r2SCAN predicts that orthorhombic In2Co9Lu3 in Cmmm (remark: the magnetic order is undecided) has a highest magnetic moment on any atom of 1.85 μ_B, a magnetic polarization J of 0.75 T, a magnitude of the spin polarization at the Fermi level of 44 % and a ferromagnetic stabilization energy relative to the lowest competing magnetic order of 1 meV per magnetic atom.
r2SCAN+U predicts that triclinic Fe2CuLiF8 in P-1 has a highest magnetic moment on any atom of 4.05 μ_B, a magnetic polarization J of 0.00 T and a ferromagnetic stabilization energy relative to the lowest competing magnetic order of -21 meV per magnetic atom.
r2SCAN+U gives CaVSiO5 in Cc a highest magnetic moment on any atom of 0.74 μ_B, a magnetic polarization J of 0.00 T and a ferromagnetic stabilization energy relative to the lowest competing magnetic order of -1 meV per magnetic atom.
r2SCAN+U predicts that orthorhombic Cr2ClF5 in Pmn21 has a highest magnetic moment on any atom of 2.41 μ_B, a magnetic polarization J of 0.00 T and a ferromagnetic stabilization energy relative to the lowest competing magnetic order of -21 meV per magnetic atom.
r2SCAN predicts that tetragonal USi2B2 in P4/mmm has a highest magnetic moment on any atom of 1.31 μ_B, a magnetic polarization J of 0.00 T, a magnitude of the spin polarization at the Fermi level of 0.0 % and a ferromagnetic stabilization energy relative to the lowest competing magnetic order of -21 meV per magnetic atom.
PBE gives FeZrF6 in Fm-3m a highest magnetic moment on any atom of 3.44 μ_B, a magnetic polarization J of 0.34 T and a ferromagnetic stabilization energy relative to the lowest competing magnetic order of 0.0 meV per magnetic atom.
r2SCAN+U+rVV10 gives orthorhombic CrRa4O5 in Cmcm a highest magnetic moment on any atom of 2.86 μ_B, a magnetic polarization J of 0.00 T and a ferromagnetic stabilization energy relative to the lowest competing magnetic order of -108 meV per magnetic atom.
When WFeO4 (P2/c) is measured, the ordered moment is 4.75 μB (for Fe, 30 K, neutron powder diffraction). r2SCAN+U gives ferberite (WFeO4) a highest magnetic moment on any atom of 3.45 μ_B, a magnetic polarization J of 0.00 T and a ferromagnetic stabilization energy relative to the lowest competing magnetic order of -5.4 meV per magnetic atom.